Calculated properties

* Ti5NbBi2 (P-4m2): r²SCAN bulk modulus 115 GPa
* Ra4TeI5 (Immm): r²SCAN+rVV10 nearest neighbours (Ra–I) 3.51 Å, nearest neighbours (Ra–Te) 3.51 Å
* ZrGeTe3 (Pnma): r²SCAN+rVV10 quadrupole coupling size (Ge) 11.9 MHz, highest NQR line (Ge) 1.89 MHz
* CeCmV2O8 (I-4m2): r²SCAN+U electrons per atom (filled shells, Ce 5d) 1.1, band centre from the valence band top (filled shells, Ce 5d) -5.47 eV, electrons per atom (filled shells, Ce 4f) 1.2, band centre from the valence band top (filled shells, Ce 4f) -0.39 eV, electrons per atom (filled shells, Cm 6d) 1.1, band centre from the valence band top (filled shells, Cm 6d) -5.46 eV
* ZrNbAg (P4/nmm): r²SCAN colour CIELAB (L*) 81, colour CIELAB (a*) -2, colour CIELAB (b*) 2, colour CIELAB (C*) 3
* C10H19NO (P2_1): r²SCAN+rVV10 elastic constant (C44) 11.3 GPa, elastic constant (C55) 6.3 GPa, elastic constant (C66) 5.9 GPa, elastic constant (C15) 1.7 GPa, elastic constant (C25) -1.2 GPa, elastic constant (C35) -3.7 GPa
* Mg4MnPd15 (P4/mmm): r²SCAN formation energy -0.44 eV/atom
* Cs3InP2 (P-1): r²SCAN+rVV10 volume 37.5 Å³/atom; vs lab value: volume = 38.09 Å³/atom (diffraction)
* Ca2CrWO6 (P-1): r²SCAN+U Neel temperature 97 K, mean field temperature 139 K, Curie Weiss temperature -98 K, magnon bandwidth 56 meV, fastest magnon speed 11 km/s, slowest magnon speed 6.8 km/s
* AgHgGaBr4 (I-4): r²SCAN+rVV10 shifted to the HSE06 gap calculated onset above band gap 0.55 eV, onset of direct absorption at 10 per μm 3.38 eV, direct absorption at 589 nm 0.00 per μm, efficiency of an ideal solar cell 0.5 μm thick by direct absorption 4.3 %
* Hf2Ti4In3 (C2/m): r²SCAN volume 19.8 Å³/atom
* SrCo2P4 (I4/mmm): r²SCAN interband ε2 (3 eV) 13, interband ε2 (5 eV) 6.4
* HgNF (P21/c): HSE calculated least direct gap 3.49 eV, calculated band gap with spin-orbit coupling 2.97 eV, calculated least direct gap with spin-orbit coupling 3.45 eV
* C13H8Br2O (Ccc2): r²SCAN+rVV10 shifted to the HSE06 gap onset of direct absorption at 1 per μm 3.86 eV, calculated onset above band gap 0.07 eV, onset of direct absorption at 10 per μm 3.90 eV, direct absorption at 589 nm 0.00 per μm, efficiency of an ideal solar cell 0.5 μm thick by direct absorption 0.2 %
* LaZrSbO6 (P-31c): HSE calculated band gap 5.39 eV
* AlWO4 (Cmmm): r²SCAN+U electron density of states mass 6.5 m_e, effective density of conduction states at 300 K 4.1e+20 per cm³, distance to the next conduction band of its spin 0.14 eV, hole mass 2.1 m_e, hole density of states mass 7.1 m_e, effective density of valence states at 300 K 4.8e+20 per cm³